Computed values

InGaAsSb (Pmn2_1, #31) / PBEsol / lattice constant a 4.295 Å / lattice constant b 8.697 Å / lattice constant c 6.042 Å / density 5.610 g/cm³ / mean distance to the nearest neighbour 2.557 Å / mean distance from Sb to its 4 nearest neighbours 2.749 Å
alpha-quartz silicon(IV) oxide(0001) surface (P3_121, #152), 9.2 Å thin film / PBE / ionization energy 8.36 eV; vs expt.: SiO2 (amorphous): ionisation energy = 9.4 eV
ZnSnN2 (zinc tin nitride) (R3m, #160), (11-20) surface, 3.4 Å thin film / PBE / ionization energy 5.51 eV
Y2Zn17 (R-3m, #166) / AM05 / volume 14.7 Å³/atom; vs expt.: volume = 16.07 Å³/atom (diffraction)
B2 KCl (Pm-3m), (110) surface, 7.9 Å film / r²SCAN+D4 / computed band gap 5.01 eV; vs expt.: bulk KCl (phase not stated): band gap = 8.5 eV (77 K)
GaAl3O6(11-20) surface (R-3, #148), 4.8 Å thin film / PBE (remark: doubtful: it includes the strain energy of another functional's geometry) / surface energy 1.28 J/m2
BiSbTe3, sheet / r²SCAN+rVV10 (remark: doubtful) / electron affinity 3.82 eV
TlBiF4 (P21), neutral Tl-on-Bi antisite, 24-atom cell, from the pure elements / SevenNet-l3i5 (machine-learned potential) / defect formation energy 2.30 eV
As2SSe2, sheet / PBE (remark: doubtful) / electron affinity 4.19 eV
MnBi2Se2Te2 (R3m, #160), sheet, 1-layer slab / rev-vdW-DF2 / largest spin moment on one atom 4.196 μB
BiSb3Se2Te4 (Cm, #8) / PET-OMAD-S (machine-learned potential) / energy of formation -0.19 eV/atom
MoWS4, sheet / r2SCAN / computed band gap 1.76 eV
MoAl12 (Im-3), (001) surface, 11.4 Å film / PBE / density of states within about 0.2 eV of the Fermi level 0.410 states/eV per atom
CdZnSe2 (Cm, #8) / PBEsol / lattice constant a 15.28 Å / lattice constant b 4.121 Å / lattice constant c 7.184 Å / density 5.560 g/cm³ / mean distance to the nearest neighbour 2.490 Å / β of the conventional cell 117.5 °
NaSnP (P6_3mc, #186) / r2SCAN / computed widest gap near the Fermi level 0.861 eV / computed gap between filled and empty levels 0.861 eV; vs expt.: band gap = 0.95 eV (powder, diffuse reflectance)
CaF2-type nickel disilicide(110) surface, 3.8 Å thin film / r2SCAN / surface energy 1.37 J/m2
Al3InP4 (P-43m, #215) / GFN1-xTB (tight binding) / shear modulus (Hill average) 30.55 GPa / Young's modulus (Hill average) 80.04 GPa / energy of mixing from InP and AlP in the F-43m structure -132.3 meV/atom / Poisson's ratio (Hill average) 0.310 / Vickers hardness (empirical estimate) 4.613 GPa / longitudinal speed of sound in a polycrystal 6.154 km/s
Ag3O4 (trisilver tetroxide) (P2_1/c, #14) / PBE (remark: doubtful) / density of states within about 0.4 eV of the Fermi level 0.410 states/eV per atom
rhombohedral chromic bromide / LDA / largest spin moment on one atom 3.229 μB; vs expt.: ordered moment = 2.74 μB (rhombohedral layered, for Cr, 6 K, neutron powder diffraction)
Ni3Ga2Sb2 (C2/m, #12) / LDA / density of states within about 0.2 eV of the Fermi level 0.472 states/eV per atom
Cd3ZnTeSe3 (Amm2, #38) / r2SCAN / mean electron mass 0.10 m_e
RuIrGeSi (P4mm) / PBEsol / volume 13.4 Å³/atom
Sn2GeTe6, sheet / PET-MAD-S 1.6 (machine-learned potential) / energy of formation -0.01 eV/atom
Sb6STe8 (C2/m, #12), sheet, 2 layers thick / PET-OMat-S+D3(BJ) (machine-learned potential) / cleavage energy 0.39 J/m2
Sc4InN5(110) surface (I4/mmm, #139), 4.6 Å thin film / PBE / mean distance to the nearest neighbour 2.156 Å / distance between the film's outermost nuclei 2.413 Å / shortest distance between two atoms 2.121 Å
CoPdNi (I4mm), (110) surface, 9.2 Å film / PBEsol / mean distance to the nearest neighbour 2.418 Å / distance between the film's outermost nuclei 7.565 Å / shortest distance between two atoms 2.317 Å
GaAlNAs(11-20) surface (P3m1, #156), 8.8 Å thin film / r2SCAN / ionization energy 4.77 eV
InSb (indium monoantimonide) / PET-OMAD-S (machine-learned potential) / volume 34.6 Å³/atom; vs expt.: volume = 33.85 Å³/atom (diffraction)
In2GaAlAs4 (R3m, #160), Cd_Ga, 1 out of 4 / PBEsol / substitution energy 0.90 eV
FeGa3 (iron trigallide) (P4_2/mnm, #136), (100) surface, 12.4 Å thin film / PBEsol (remark: doubtful) / surface energy 2.05 J/m2
MgZnO2 (Cmmm, #65) / PBE+D3 / energy of formation -2.07 eV/atom
Zr3Cu4Si2 (P31m, #157), neutral V_Si, supercell size: 27 atoms / PBE / density of states within about 0.4 eV of the Fermi level 0.526 states/eV per atom